- Ba2SrTi3O9 [P3m1]: MACE-MPA-0 (machine-learned potential) (remark: without LO-TO splitting) ω_max(Γ) 782 cm-1
- CdCl₂ [No. 166], +1.5% shear strain between [0001] and [1-100]: LDA (remark: without LO-TO splitting) ω_max(Γ) 240 cm-1
- ZrS₂, nanosheet: r²SCAN (remark: without LO-TO splitting) ω_max(Γ) 350 cm-1
- Sn2GeSiO8 [Cmm2], +3% biaxial strain in the (010) plane: MACE-MPA-0 (machine-learned potential) (remark: without LO-TO splitting) ω_max(Γ) 767 cm-1
- ordered PbS₀.₇₅Se₀.₂₅ [No. 65]: PET-OMat-S (machine-learned potential) (remark: without LO-TO splitting) ω_max(Γ) 209 cm-1
- VO₂ [No. 136], on the lattice of SnO2: SevenNet-0 (machine-learned potential) (remark: without LO-TO splitting) ω_max(Γ) 496 cm-1 [measured: unstrained VO2 (low-temperature phase, P21/c): highest zone-centre phonon 710 cm⁻¹ (infrared-active, E perpendicular to a_m, infrared spectroscopy)]
- In3GaN2As2 [P-4m2]: GGA-PBEsol (remark: without LO-TO splitting) ω_max(Γ) 450 cm-1
- AlSb: r²SCAN (remark: without LO-TO splitting) ω_max(Γ) 316 cm-1 [measured: highest zone-centre phonon 319 cm⁻¹ (infrared reststrahlen reflectivity)]